Relaxed structures from a DFT study of interstitial Ni in ZrSiO4 (I41/amd)

They can include metastable forms and reference structures, such as a clean host or a free molecule. Learned potentials proposed many of the starting structures, and made any amorphous part.

A periodic cell (NiO64Si16Zr16), relaxed in HSE06 with forces of up to 0.19 eV/Å left:
97
Lattice="6.6226 -6.6226 5.988 6.6226 6.6226 5.988 -6.6226 -6.6226 5.988" pbc="T T T"
O 1.215 -1.771 2.679
O -1.217 -1.669 2.662
Si -0.008 -1.673 3.745
Zr 3.325 1.685 3.771
O 3.291 -0.434 4.15
O 3.332 -2.864 4.173
O -0.021 -2.868 4.842
O 0.02 -0.433 4.792
Zr -0.002 -4.958 5.246
Si 3.311 -1.639 5.243
O 4.519 -4.941 5.64
O -4.485 -4.755 5.554
O 2.094 -4.954 5.662
O -2.088 -4.938 5.657
O 2.104 1.656 5.682
O 4.53 1.653 5.657
O 2.095 -1.646 6.316
O 4.529 -1.629 6.314
Si -3.326 -4.888 6.709
Si 3.317 -4.948 6.732
Zr 6.625 -1.66 6.735
Zr -0.003 -1.644 6.735
Si 3.321 1.66 6.745
Zr 6.573 4.905 6.719
O 6.633 -3.742 7.143
O 6.598 2.838 7.138
O 0.003 -6.171 7.16
O 6.414 -6.179 7.152
O 0.003 -3.738 7.169
O 6.637 0.425 7.163
Ni -5.008 -6.469 7.383
O -3.195 -6.152 7.796
O 3.318 -6.165 7.807
O -3.301 -3.719 7.831
O 3.32 -3.734 7.808
O 3.33 0.448 7.821
O 3.325 2.883 7.81
Zr 3.313 -8.257 8.239
Si 0.005 -4.957 8.239
Zr 3.311 -1.641 8.234
Si 6.628 1.641 8.236
Zr -3.285 -8.328 8.252
Si 6.671 -4.935 8.252
O -1.205 -8.267 8.657
O 1.224 -8.271 8.657
O 1.218 -1.65 8.655
O 7.837 -1.659 8.665
O -1.218 -1.637 8.653
O 5.405 -1.647 8.655
O -1.209 -4.964 9.317
O 1.226 -4.961 9.309
O 5.427 -4.947 9.313
O 5.416 1.657 9.312
O 7.847 1.669 9.306
O 7.82 -4.793 9.422
Si 0.01 -8.272 9.731
Zr 3.335 -4.951 9.725
Si -0.001 -1.648 9.726
Si 6.616 -1.642 9.737
Zr 3.319 1.695 9.721
Zr 9.934 1.658 9.734
O 3.348 -9.448 10.12
O 3.323 -2.857 10.142
O 3.308 -7.03 10.153
O 9.94 -2.858 10.16
O 3.296 -0.419 10.177
O 9.923 -0.429 10.153
O -0.014 -9.489 10.798
O 0.009 -7.059 10.807
O -0.024 -2.875 10.794
O 6.588 -2.834 10.838
O 0.01 -0.44 10.811
O 6.621 -0.417 10.802
Zr -0.008 -11.573 11.206
Si 3.317 -8.254 11.22
Zr 0.012 -4.977 11.219
Zr 6.62 -4.942 11.236
Si 3.317 -1.653 11.228
Si 9.914 -1.642 11.229
O 4.524 -4.959 11.644
O 2.094 -4.946 11.654
O 2.097 -8.274 12.295
O 4.528 -8.258 12.3
O 2.09 -1.721 12.303
O 11.123 -1.652 12.305
O 4.52 -1.649 12.316
O 8.702 -1.64 12.303
Si 3.315 -4.968 12.722
Zr 6.616 -1.642 12.725
O 6.614 -6.179 13.136
O 6.615 -3.742 13.153
O 3.305 -6.183 13.796
O 3.339 -3.765 13.814
Zr 3.312 -8.261 14.219
Si 6.621 -4.968 14.215
O 5.41 -4.972 15.3
O 7.839 -4.977 15.279

A periodic cell (NiO64Si16Zr16, charge -1, net moment 1 μB), relaxed in HSE06 with forces of up to 0.14 eV/Å left:
97
Lattice="6.6226 -6.6226 5.988 6.6226 6.6226 5.988 -6.6226 -6.6226 5.988" pbc="T T T"
O -1.217 -1.731 2.663
O 1.224 -1.663 2.658
Si 0.016 -1.634 3.739
Zr 3.296 1.625 3.724
O 3.321 -2.881 4.144
O 3.323 -0.459 4.162
O 0.017 -2.854 4.812
O -0.016 -0.419 4.809
Zr 0.035 -4.949 5.238
Si 3.322 -1.678 5.235
O -4.492 -4.988 5.641
O 4.532 -4.972 5.587
O 2.127 -4.94 5.634
O -2.065 -4.982 5.663
O 2.129 1.634 5.652
O 4.557 1.628 5.652
O 2.103 -1.673 6.303
O 4.537 -1.692 6.315
Si -3.289 -4.993 6.729
Si 3.358 -4.995 6.722
Zr 6.632 -1.682 6.747
Zr 0.009 -1.647 6.723
Si 3.345 1.61 6.726
Zr 6.668 4.936 6.693
O 6.786 -6.193 7.089
O 6.642 -3.756 7.14
O 6.66 2.852 7.14
O 0.033 -6.176 7.157
O 0.023 -3.749 7.153
O 6.629 0.415 7.166
O 3.075 -6.28 7.712
O -3.288 -6.213 7.8
O -3.306 -3.777 7.803
O 3.318 -3.775 7.793
O 3.338 0.395 7.803
O 3.319 2.814 7.816
Ni 5.027 -6.438 7.935
Zr 3.263 -8.36 8.245
Zr -3.301 -8.305 8.224
Si 0.027 -4.962 8.241
Zr 3.329 -1.694 8.241
Si 6.641 1.644 8.223
Si 6.501 -4.92 8.302
O -1.207 -1.68 8.643
O 1.231 -1.664 8.638
O -1.226 -8.281 8.66
O 1.193 -8.321 8.659
O 5.429 -1.651 8.679
O 7.854 -1.66 8.656
O -1.21 -4.98 9.295
O 1.228 -4.961 9.324
O 7.83 -5.018 9.297
O 5.423 1.669 9.298
O 7.853 1.657 9.302
O 5.538 -4.384 9.56
Si -0.015 -8.298 9.738
Zr 3.427 -4.998 9.686
Si 0.015 -1.675 9.71
Zr 3.338 1.621 9.728
Zr 9.95 1.635 9.723
Si 6.654 -1.635 9.75
O 3.284 -7.118 10.136
O 3.311 -2.872 10.134
O 9.934 -2.905 10.129
O 3.3 -9.542 10.163
O 3.331 -0.45 10.156
O 9.937 -0.475 10.166
O -0.001 -9.515 10.804
O 0.002 -7.086 10.811
O 0.029 -2.886 10.791
O 0.009 -0.46 10.781
O 6.635 -0.389 10.794
O 6.785 -2.767 10.907
Zr 0.038 -11.602 11.225
Si 3.309 -8.31 11.225
Zr 0.044 -4.99 11.21
Zr 6.65 -4.897 11.245
Si 3.341 -1.68 11.217
Si 9.944 -1.706 11.225
O 2.098 -5.022 11.674
O 4.552 -5.045 11.685
O 2.101 -8.312 12.31
O 4.53 -8.303 12.296
O 2.13 -1.686 12.298
O 4.559 -1.679 12.29
O 8.742 -1.72 12.316
O 11.173 -1.747 12.278
Si 3.319 -5.012 12.727
Zr 6.651 -1.636 12.733
O 6.656 -6.203 13.162
O 6.638 -3.755 13.162
O 3.315 -6.218 13.821
O 3.331 -3.779 13.792
Zr 3.319 -8.306 14.22
Si 6.643 -4.983 14.225
O 5.424 -4.987 15.288
O 7.86 -4.981 15.301

A periodic cell (NiO64Si16Zr16, charge -2), relaxed in HSE06 with forces of up to 0.10 eV/Å left:
97
Lattice="6.6226 -6.6226 5.988 6.6226 6.6226 5.988 -6.6226 -6.6226 5.988" pbc="T T T"
O -1.232 -1.669 2.656
O 1.221 -1.642 2.654
Si 0.007 -1.6 3.728
Zr 3.261 1.619 3.707
O 3.322 -2.88 4.145
O 3.322 -0.462 4.155
O 0.016 -2.838 4.791
O -0.018 -0.414 4.832
Zr 0.084 -4.939 5.242
Si 3.32 -1.678 5.233
O 4.558 -5.007 5.588
O -4.432 -4.923 5.596
O 2.177 -4.95 5.649
O 2.128 1.635 5.648
O 4.555 1.614 5.642
O -2.022 -4.981 5.669
O 2.099 -1.663 6.293
O 4.532 -1.696 6.316
Si -3.263 -4.986 6.715
Zr 0.008 -1.641 6.71
Si 3.348 1.6 6.717
Zr 6.676 4.999 6.668
Si 3.426 -5.05 6.783
Zr 6.627 -1.725 6.76
O 6.965 -6.195 6.949
O 0.043 -3.75 7.147
O 6.649 2.87 7.147
O 0.049 -6.178 7.165
O 6.611 -3.787 7.157
O 6.635 0.415 7.172
O 2.922 -6.348 7.699
O -3.287 -6.216 7.777
O -3.301 -3.78 7.801
O 3.272 -3.766 7.794
O 3.339 0.386 7.795
O 3.346 2.803 7.804
Zr 3.232 -8.364 8.236
Zr -3.307 -8.309 8.221
Ni 4.816 -6.416 8.162
Si 0.038 -4.959 8.246
Zr 3.324 -1.706 8.232
Si 6.652 1.654 8.22
Si 6.412 -5.034 8.288
O -1.211 -1.704 8.624
O 1.23 -1.679 8.622
O 1.168 -8.356 8.663
O -1.24 -8.279 8.668
O 7.852 -1.672 8.657
O 5.425 -1.64 8.687
O -1.213 -4.981 9.283
O 7.805 -5.047 9.292
O 1.227 -4.941 9.345
O 5.44 1.672 9.301
O 7.869 1.667 9.302
O 5.545 -4.295 9.611
Si -0.031 -8.305 9.749
Zr 3.469 -4.974 9.696
Si 0.011 -1.697 9.688
Zr 3.36 1.633 9.72
Si 6.656 -1.632 9.754
Zr 9.97 1.63 9.753
O 3.303 -2.861 10.131
O 9.951 -2.913 10.127
O 3.317 -9.525 10.152
O 3.243 -7.094 10.162
O 9.923 -0.489 10.155
O 3.329 -0.441 10.161
O 0.006 -0.467 10.726
O -0.009 -9.516 10.82
O -0.002 -7.088 10.814
O 0.024 -2.886 10.788
O 6.648 -0.378 10.792
O 6.815 -2.742 10.925
Zr 0.07 -11.624 11.244
Si 3.298 -8.304 11.224
Zr 0.041 -4.989 11.216
Zr 6.644 -4.875 11.225
Si 3.348 -1.673 11.215
Si 9.951 -1.712 11.222
O 2.084 -5 11.699
O 4.539 -5.048 11.69
O 2.096 -8.33 12.317
O 4.524 -8.3 12.29
O 8.747 -1.776 12.305
O 2.14 -1.712 12.293
O 4.568 -1.677 12.284
O 11.189 -1.69 12.263
Si 3.311 -5.01 12.739
Zr 6.659 -1.633 12.74
O 6.654 -6.211 13.171
O 6.628 -3.756 13.158
O 3.314 -6.223 13.824
O 3.341 -3.776 13.801
Zr 3.316 -8.309 14.217
Si 6.647 -4.984 14.223
O 5.425 -4.986 15.278
O 7.877 -4.974 15.283

A periodic cell (NiO64Si16Zr16, charge +4), relaxed in DD-RSH-CAM with forces of up to 0.15 eV/Å left:
97
Lattice="6.6226 -6.6226 5.988 6.6226 6.6226 5.988 -6.6226 -6.6226 5.988" pbc="T T T"
Ni 1.647 0.142 1.493
O -1.171 -1.694 2.626
O 1.281 -1.333 2.621
Si 0.006 -1.563 3.728
Zr 3.436 1.676 3.796
O 3.332 -2.892 4.189
O 3.376 -0.472 4.156
O 0.107 -2.819 4.734
O -0.02 -0.377 4.816
Zr 0.025 -4.958 5.204
Si 3.323 -1.658 5.262
O -2.159 -4.92 5.559
O 2.084 1.643 5.555
O 4.522 1.675 5.643
O 2.08 -4.982 5.671
O 4.479 -5.02 5.661
O -4.665 -5.247 6.186
O 4.525 -1.665 6.334
O 2.105 -1.649 6.318
Zr 6.399 4.788 6.614
Zr 0.001 -1.667 6.729
Si 3.27 1.655 6.673
Si 3.277 -4.972 6.759
Si -3.158 -4.918 6.768
Zr 6.61 -1.653 6.753
O -0.045 -6.175 7.126
O -0.016 -3.769 7.117
O 6.435 -3.788 7.094
O 6.625 0.429 7.137
O 6.683 2.842 7.141
O 6.498 -6.265 7.176
O -3.204 -6.265 7.785
O 3.339 -6.176 7.835
O 3.309 -3.769 7.843
O 3.285 0.457 7.758
O 3.277 2.862 7.754
O -3.141 -3.788 7.866
Zr 3.279 -8.261 8.25
Si 0.016 -4.972 8.203
Si 6.451 -4.918 8.193
Zr 3.293 -1.667 8.232
Si 6.651 1.624 8.211
Zr -3.105 -8.458 8.347
O 1.236 -8.262 8.645
O -1.231 -1.665 8.627
O 7.801 -1.719 8.637
O 1.189 -1.65 8.642
O -1.144 -8.317 8.671
O 5.382 -1.684 8.674
O 7.958 -5.247 8.775
O -1.185 -5.02 9.3
O 1.214 -4.981 9.29
O 7.833 1.623 9.31
O 5.431 1.667 9.261
O 5.452 -4.92 9.402
Zr 3.39 1.665 9.562
Si 0.07 -8.297 9.748
Si -0.029 -1.658 9.699
Si 6.603 -1.684 9.732
Zr 3.269 -4.958 9.756
Zr 9.89 1.59 9.751
O 3.266 -9.527 10.139
O 3.323 -7.087 10.147
O 9.876 -2.891 10.145
O 9.893 -0.472 10.134
O 3.313 -0.377 10.145
O 3.187 -2.819 10.227
O 0.041 -9.513 10.804
O 0.024 -7.095 10.815
O -0.038 -2.892 10.772
O 6.65 -2.904 10.81
O -0.081 -0.471 10.805
O 6.594 -0.464 10.801
Zr -0.143 -11.569 11.165
Si 3.314 -8.306 11.217
Zr 0.026 -5.033 11.198
Si 9.846 -1.674 11.201
Si 3.288 -1.563 11.233
Zr 6.527 -4.957 11.386
O 2.083 -5 11.639
O 4.485 -4.956 11.688
O 2.115 -8.341 12.312
O 4.534 -8.306 12.275
O 4.464 -1.694 12.335
O 11.06 -1.694 12.278
O 8.68 -1.639 12.304
O 2.013 -1.333 12.341
Si 3.266 -4.999 12.738
Zr 6.637 -1.638 12.699
O 6.632 -6.166 13.191
O 6.64 -3.76 13.195
O 3.291 -6.194 13.812
O 3.234 -3.781 13.808
Zr 3.306 -8.276 14.196
Si 6.646 -4.967 14.276
O 5.394 -4.947 15.306
O 7.832 -4.979 15.394

A periodic cell (NiO64Si16Zr16, charge +4), relaxed in DD-RSH-CAM:
97
Lattice="6.6226 -6.6226 5.988 6.6226 6.6226 5.988 -6.6226 -6.6226 5.988" pbc="T T T"
Ni 1.647 0.143 1.492
O -1.182 -1.701 2.632
O 1.263 -1.401 2.637
Si 0.005 -1.588 3.73
Zr 3.459 1.679 3.808
O 3.366 -0.468 4.145
O 3.333 -2.891 4.183
O 0.077 -2.834 4.754
O -0.021 -0.388 4.811
Zr 0.024 -4.961 5.206
Si 3.318 -1.654 5.254
O -2.143 -4.909 5.557
O 2.089 1.642 5.554
O 4.526 1.672 5.65
O 2.073 -4.983 5.669
O 4.466 -5.016 5.654
O -4.632 -5.175 6.144
O 2.101 -1.653 6.313
O 4.521 -1.659 6.327
Zr 6.423 4.788 6.632
Zr 0.001 -1.668 6.732
Zr 6.608 -1.647 6.745
Si 3.268 1.652 6.676
Si 3.269 -4.975 6.757
Si -3.115 -4.897 6.782
O -0.041 -6.178 7.129
O -0.016 -3.771 7.126
O 6.423 -3.769 7.084
O 6.632 0.427 7.136
O 6.673 2.834 7.138
O 6.464 -6.227 7.175
O -3.17 -6.227 7.785
O 3.335 -6.178 7.832
O 3.309 -3.771 7.835
O 3.284 0.454 7.761
O 3.277 2.857 7.758
O -3.128 -3.769 7.877
Si 0.025 -4.975 8.204
Si 6.409 -4.897 8.179
Zr 3.293 -1.668 8.229
Si 6.646 1.62 8.211
Zr -3.13 -8.457 8.329
Zr 3.28 -8.267 8.251
O 1.23 -8.265 8.643
O -1.227 -1.659 8.634
O 1.193 -1.654 8.648
O 7.806 -1.722 8.637
O -1.156 -8.314 8.666
O 5.386 -1.681 8.668
O 7.926 -5.176 8.816
O -1.173 -5.016 9.307
O 1.22 -4.982 9.292
O 7.83 1.628 9.307
O 5.427 1.657 9.258
O 5.437 -4.908 9.404
Zr 3.385 1.654 9.564
Si 0.059 -8.294 9.741
Si -0.024 -1.654 9.706
Si 6.605 -1.687 9.73
Zr 9.883 1.593 9.747
Zr 3.27 -4.961 9.755
O 3.264 -9.533 10.143
O 3.317 -7.09 10.149
O 9.894 -0.469 10.139
O 3.314 -0.388 10.149
O 9.888 -2.89 10.154
O 3.217 -2.834 10.207
O 0.029 -9.512 10.795
O 0.022 -7.091 10.81
O -0.039 -2.891 10.778
O 6.652 -2.91 10.806
O -0.072 -0.467 10.815
O 6.599 -0.468 10.799
Zr -0.165 -11.566 11.153
Si 3.311 -8.309 11.219
Zr 0.033 -5.03 11.203
Si 9.858 -1.671 11.209
Si 3.289 -1.588 11.23
Zr 6.531 -4.968 11.385
O 2.086 -4.995 11.642
O 4.489 -4.966 11.691
O 2.111 -8.344 12.312
O 4.53 -8.303 12.281
O 4.475 -1.701 12.329
O 11.073 -1.691 12.283
O 8.686 -1.642 12.306
O 2.031 -1.4 12.324
Si 3.27 -5.003 12.738
Zr 6.636 -1.644 12.698
O 6.633 -6.168 13.188
O 6.639 -3.765 13.191
O 3.284 -6.196 13.813
O 3.243 -3.789 13.811
Zr 3.309 -8.27 14.204
Si 6.648 -4.971 14.273
O 5.39 -4.95 15.299
O 7.827 -4.98 15.395

A periodic cell (NiO64Si16Zr16, charge +3, net moment 1 μB), relaxed in DD-RSH-CAM with forces of up to 0.20 eV/Å left:
97
Lattice="6.6226 -6.6226 5.988 6.6226 6.6226 5.988 -6.6226 -6.6226 5.988" pbc="T T T"
Ni 1.653 0.213 1.503
O 1.246 -1.426 2.64
O -1.189 -1.705 2.652
Si 0.012 -1.595 3.737
Zr 3.397 1.687 3.799
O 3.355 -0.458 4.149
O 3.333 -2.881 4.185
O 0.076 -2.833 4.775
O -0.022 -0.397 4.821
Zr 0.034 -4.953 5.222
Si 3.321 -1.645 5.255
O -2.111 -4.901 5.581
O 2.093 1.652 5.598
O 2.099 -4.976 5.674
O 4.501 -5 5.671
O 4.522 1.674 5.657
O -4.622 -5.124 6.044
O 2.106 -1.643 6.319
O 4.525 -1.648 6.329
Si -3.174 -4.873 6.741
Zr 0.007 -1.658 6.743
Si 3.285 1.66 6.704
Zr 6.463 4.816 6.667
Si 3.296 -4.968 6.763
Zr 6.612 -1.644 6.752
O -0.03 -6.172 7.143
O -0.005 -3.76 7.141
O 6.461 -3.753 7.121
O 6.63 0.436 7.147
O 6.51 -6.211 7.208
O 6.671 2.842 7.155
O -3.203 -6.211 7.774
O 3.336 -6.172 7.839
O 3.312 -3.761 7.84
O 3.296 0.458 7.787
O 3.291 2.864 7.787
O -3.153 -3.753 7.86
Si 0.011 -4.967 8.219
Si 6.482 -4.873 8.241
Zr 3.302 -1.66 8.237
Si 6.646 1.626 8.229
Zr -3.157 -8.429 8.314
Zr 3.29 -8.266 8.256
O 7.817 -1.689 8.648
O -1.163 -8.305 8.672
O 1.23 -8.261 8.655
O 5.397 -1.669 8.677
O -1.217 -1.648 8.652
O 1.201 -1.644 8.662
O 7.929 -5.123 8.939
O -1.194 -5 9.31
O 1.208 -4.976 9.308
O 7.839 1.634 9.316
O 5.427 1.659 9.277
O 5.418 -4.9 9.401
Zr 3.368 1.658 9.617
Si 0.05 -8.286 9.746
Si 6.617 -1.671 9.737
Si -0.014 -1.645 9.726
Zr 3.276 -4.952 9.758
Zr 9.913 1.609 9.761
O 3.27 -9.517 10.163
O 3.32 -7.082 10.156
O 9.898 -2.877 10.162
O 3.23 -2.833 10.206
O 9.911 -0.457 10.157
O 3.328 -0.397 10.161
O 0.032 -9.499 10.808
O 0.019 -7.08 10.813
O -0.026 -2.881 10.796
O 6.659 -2.895 10.807
O -0.048 -0.458 10.832
O 6.609 -0.459 10.814
Zr -0.091 -11.559 11.184
Si 3.313 -8.293 11.233
Zr 0.015 -5.013 11.21
Si 9.879 -1.664 11.223
Si 3.295 -1.595 11.245
Zr 6.561 -4.965 11.351
O 2.091 -4.989 11.652
O 4.502 -4.964 11.692
O 2.112 -8.312 12.322
O 4.533 -8.293 12.294
O 4.496 -1.705 12.331
O 11.093 -1.682 12.297
O 8.7 -1.638 12.315
O 2.06 -1.427 12.341
Si 3.284 -4.996 12.741
Zr 6.64 -1.643 12.711
O 6.633 -6.164 13.183
O 6.639 -3.758 13.183
O 3.3 -6.187 13.822
O 3.259 -3.781 13.815
Zr 3.316 -8.266 14.22
Si 6.644 -4.963 14.266
O 5.408 -4.947 15.313
O 7.837 -4.97 15.373

A periodic cell (NiO64Si16Zr16, charge +2, net moment 2 μB), relaxed in DD-RSH-CAM with forces of up to 0.13 eV/Å left:
97
Lattice="6.6226 -6.6226 5.988 6.6226 6.6226 5.988 -6.6226 -6.6226 5.988" pbc="T T T"
Ni 1.654 0.151 1.502
O 1.227 -1.5 2.646
O -1.205 -1.71 2.658
Si 0.002 -1.62 3.738
Zr 3.376 1.677 3.772
O 3.345 -0.463 4.147
O 3.331 -2.874 4.178
O 0.056 -2.845 4.79
O -0.028 -0.415 4.815
Zr 0.024 -4.956 5.223
Si 3.316 -1.648 5.255
O 4.493 -4.967 5.65
O -2.084 -4.885 5.592
O 2.097 1.648 5.612
O 2.096 -4.977 5.671
O 4.518 1.667 5.661
O -4.564 -5.094 5.931
O 2.102 -1.646 6.319
O 4.522 -1.647 6.326
Si -3.171 -4.891 6.747
Zr 0 -1.656 6.743
Zr 6.618 -1.645 6.749
Si 3.29 1.655 6.719
Zr 6.466 4.84 6.68
Si 3.299 -4.966 6.753
O 6.509 -3.737 7.133
O 6.624 0.439 7.149
O -0.021 -6.175 7.155
O 6.408 -6.168 7.179
O -0.001 -3.757 7.152
O 6.644 2.847 7.153
O -3.101 -6.168 7.802
O 3.329 -6.175 7.827
O 3.308 -3.758 7.829
O -3.202 -3.737 7.848
O 3.296 0.455 7.804
O 3.287 2.861 7.801
Si 0.008 -4.965 8.228
Si 6.479 -4.891 8.234
Zr 3.304 -1.656 8.241
Si 6.631 1.633 8.231
Zr -3.158 -8.406 8.299
Zr 3.289 -8.273 8.259
O -1.163 -8.317 8.672
O 1.229 -8.264 8.656
O 5.4 -1.665 8.672
O 7.82 -1.665 8.651
O -1.216 -1.648 8.657
O 1.205 -1.646 8.664
O 7.871 -5.094 9.051
O -1.186 -4.967 9.331
O 1.212 -4.976 9.309
O 7.833 1.642 9.311
O 5.414 1.657 9.282
O 5.392 -4.885 9.39
Si 0.048 -8.289 9.748
Si 6.618 -1.665 9.736
Si -0.009 -1.648 9.729
Zr 3.341 1.654 9.674
Zr 3.282 -4.955 9.76
Zr 9.919 1.619 9.751
O 3.271 -9.509 10.165
O 3.319 -7.077 10.156
O 9.897 -2.875 10.158
O 3.251 -2.844 10.192
O 9.916 -0.455 10.16
O 3.336 -0.415 10.167
O 0.031 -9.498 10.812
O 0.013 -7.077 10.81
O -0.025 -2.875 10.804
O 6.659 -2.886 10.805
O -0.038 -0.462 10.835
O 6.611 -0.455 10.813
Zr -0.068 -11.568 11.208
Si 3.312 -8.288 11.233
Zr 0.012 -5.004 11.216
Si 9.882 -1.666 11.222
Si 3.305 -1.62 11.243
Zr 6.586 -4.968 11.299
O 2.096 -4.981 11.659
O 4.515 -4.966 11.688
O 2.109 -8.288 12.318
O 4.53 -8.288 12.297
O 4.513 -1.71 12.323
O 11.092 -1.694 12.299
O 8.7 -1.641 12.314
O 2.08 -1.5 12.335
Si 3.299 -4.989 12.739
Zr 6.639 -1.651 12.712
O 6.634 -6.169 13.166
O 6.642 -3.761 13.168
O 3.305 -6.184 13.82
O 3.284 -3.775 13.817
Zr 3.313 -8.267 14.219
Si 6.639 -4.967 14.25
O 5.411 -4.955 15.309
O 7.832 -4.974 15.356

A periodic cell (NiO64Si16Zr16, charge +1, net moment 1 μB), relaxed in DD-RSH-CAM with forces of up to 0.21 eV/Å left:
97
Lattice="6.6226 -6.6226 5.988 6.6226 6.6226 5.988 -6.6226 -6.6226 5.988" pbc="T T T"
Ni 1.673 0.111 1.727
O -1.22 -1.688 2.661
O 1.201 -1.745 2.683
Si -0.019 -1.684 3.751
Zr 3.367 1.684 3.766
O 3.317 -0.456 4.142
O 3.342 -2.87 4.178
O -0.014 -2.874 4.839
O -0.013 -0.45 4.799
Zr 0.015 -4.971 5.234
Si 3.311 -1.647 5.247
O -2.062 -4.894 5.619
O 2.101 1.652 5.632
O -4.486 -4.964 5.693
O 2.105 -4.969 5.665
O 4.51 -4.96 5.654
O 4.513 1.66 5.661
O 2.095 -1.653 6.311
O 4.518 -1.636 6.321
Si 3.31 -4.96 6.745
Si -3.223 -4.896 6.719
Zr -0.005 -1.664 6.746
Zr 6.617 -1.643 6.738
Si 3.294 1.656 6.734
Zr 6.529 4.877 6.714
O 6.574 -3.734 7.14
O 6.612 2.839 7.145
O -0.008 -6.18 7.162
O 6.438 -6.154 7.175
O 0.007 -3.76 7.169
O 6.624 0.438 7.156
O 3.319 -6.169 7.82
O -3.077 -6.138 7.785
O 3.309 -3.75 7.821
O -3.285 -3.733 7.829
O 3.295 0.45 7.811
O 3.292 2.867 7.807
Si 0.006 -4.97 8.236
Si 6.513 -4.899 8.234
Zr 3.304 -1.647 8.239
Si 6.622 1.638 8.237
Zr -3.218 -8.373 8.273
Zr 3.294 -8.273 8.25
O -1.18 -8.305 8.66
O 1.221 -8.272 8.658
O -1.216 -1.657 8.665
O 5.404 -1.669 8.666
O 7.824 -1.655 8.652
O 1.203 -1.644 8.661
O 7.825 -5.038 9.199
O -1.19 -4.951 9.335
O 1.21 -4.978 9.317
O 5.412 1.65 9.297
O 7.834 1.65 9.309
O 5.382 -4.893 9.357
Si 0.025 -8.285 9.738
Si 6.618 -1.666 9.734
Si -0.005 -1.649 9.735
Zr 9.928 1.637 9.746
Zr 3.316 1.668 9.717
Zr 3.285 -4.954 9.752
O 3.302 -9.476 10.15
O 3.31 -7.057 10.158
O 9.916 -2.868 10.158
O 3.256 -2.85 10.18
O 3.333 -0.429 10.167
O 9.922 -0.449 10.159
O 0.012 -9.493 10.806
O 0.002 -7.072 10.805
O -0.007 -2.866 10.814
O 6.652 -2.885 10.8
O -0.017 -0.453 10.829
O 6.613 -0.461 10.815
Zr -0.025 -11.575 11.2
Si 3.308 -8.269 11.231
Zr 0.008 -4.989 11.227
Si 9.906 -1.658 11.228
Si 3.303 -1.633 11.244
Zr 6.605 -4.98 11.257
O 2.096 -4.97 11.665
O 4.518 -4.971 11.668
O 2.099 -8.275 12.306
O 4.517 -8.274 12.307
O 4.519 -1.707 12.31
O 11.116 -1.678 12.301
O 2.092 -1.553 12.343
O 8.71 -1.646 12.309
Si 3.309 -4.984 12.733
Zr 6.63 -1.661 12.718
O 6.621 -6.178 13.144
O 6.63 -3.765 13.148
O 3.306 -6.183 13.812
O 3.308 -3.777 13.814
Zr 3.308 -8.263 14.219
Si 6.625 -4.973 14.225
O 5.413 -4.968 15.302
O 7.823 -4.975 15.315

A periodic cell (NiO64Si16Zr16), relaxed in DD-RSH-CAM with forces of up to 0.18 eV/Å left:
97
Lattice="6.6226 -6.6226 5.988 6.6226 6.6226 5.988 -6.6226 -6.6226 5.988" pbc="T T T"
O -1.213 -1.693 2.664
O 1.213 -1.7 2.665
Si -0.003 -1.661 3.74
Zr 3.324 1.693 3.786
O 3.328 -2.856 4.169
O 3.301 -0.436 4.152
O 0.005 -2.858 4.827
O 0.007 -0.44 4.798
Zr -0.004 -4.953 5.247
Si 3.313 -1.637 5.241
O 4.501 -4.942 5.627
O -4.468 -4.826 5.558
O 2.1 -4.954 5.662
O -2.086 -4.919 5.661
O 2.124 1.653 5.695
O 4.529 1.659 5.661
O 2.105 -1.643 6.313
O 4.522 -1.632 6.312
Si 3.317 -4.952 6.73
Si -3.314 -4.891 6.721
Zr 6.624 -1.669 6.741
Zr -0.001 -1.641 6.729
Zr 6.527 4.894 6.701
Si 3.331 1.659 6.754
O 6.365 -6.209 7.124
O 6.592 -3.747 7.134
O 6.606 2.838 7.145
O -0.002 -6.163 7.164
O 0.006 -3.744 7.167
O 6.633 0.432 7.161
Ni -5.028 -6.455 7.413
O -3.181 -6.163 7.788
O 3.322 -6.163 7.802
O -3.286 -3.725 7.834
O 3.324 -3.745 7.806
O 3.334 0.45 7.825
O 3.326 2.873 7.82
Zr 3.308 -8.262 8.244
Si 0.009 -4.955 8.24
Si 6.712 -4.946 8.237
Zr 3.314 -1.643 8.237
Si 6.627 1.639 8.234
Zr -3.253 -8.342 8.262
O -1.212 -1.638 8.649
O -1.194 -8.279 8.661
O 1.219 -8.267 8.657
O 1.211 -1.651 8.653
O 7.826 -1.66 8.665
O 5.409 -1.643 8.659
O -1.196 -4.959 9.324
O 1.224 -4.96 9.309
O 5.452 -4.952 9.302
O 5.426 1.657 9.313
O 7.841 1.667 9.3
O 7.813 -4.758 9.477
Si 0.017 -8.274 9.732
Zr 3.356 -4.954 9.716
Si -0.002 -1.648 9.719
Si 6.613 -1.637 9.738
Zr 3.322 1.69 9.724
Zr 9.926 1.653 9.735
O 3.331 -9.445 10.127
O 3.314 -7.041 10.152
O 3.307 -2.852 10.15
O 9.934 -2.85 10.16
O 3.313 -0.43 10.171
O 9.921 -0.437 10.152
O -0.002 -9.484 10.796
O 0.008 -7.069 10.806
O -0.022 -2.866 10.792
O 6.581 -2.812 10.847
O 0.003 -0.444 10.797
O 6.619 -0.417 10.802
Zr -0.027 -11.568 11.203
Si 3.315 -8.255 11.222
Zr 0.021 -4.982 11.216
Zr 6.626 -4.932 11.233
Si 3.311 -1.648 11.229
Si 9.901 -1.644 11.226
O 4.517 -4.959 11.639
O 2.102 -4.953 11.653
O 2.107 -8.277 12.299
O 4.523 -8.26 12.297
O 2.089 -1.65 12.305
O 4.508 -1.669 12.317
O 11.105 -1.672 12.299
O 8.702 -1.639 12.302
Si 3.315 -4.972 12.716
Zr 6.617 -1.639 12.72
O 6.619 -6.173 13.143
O 6.617 -3.747 13.152
O 3.311 -6.175 13.795
O 3.329 -3.768 13.803
Zr 3.308 -8.266 14.216
Si 6.621 -4.965 14.214
O 5.412 -4.965 15.295
O 7.825 -4.971 15.285
